{"compound": "Al2Be3Si6O18 beryl", "method": "rev-vdW-DF2", "length of lattice vector a [angstrom]": 9.281, "lattice constant c [angstrom]": 9.255, "experimental value": "a = 9.212, c = 9.236 Å (beryl)"}
{"compound": "ordered Ba0.6Sr0.4TiO3", "space_group": "C2/m, monoclinic", "method": "revPBE", "mean atomic volume [Å³/atom]": 12.9}
{"compound": "WK2O4", "space_group": "C2/m, monoclinic", "method": "r²SCANh", "length of lattice vector a [angstrom]": 12.364, "b [angstrom]": 6.085, "lattice constant c [angstrom]": 7.520, "β angle [°]": 115.76, "experimental value": "a = 12.39, b = 6.105, c = 7.56 Å (crystal structure determination, on the paper's own axes)"}
{"compound": "α-Fe", "method": "DFT (r2SCAN)", "mean atomic volume [Å³/atom]": 11.8, "experimental value": "volume 11.78 Å³/atom (diffraction)"}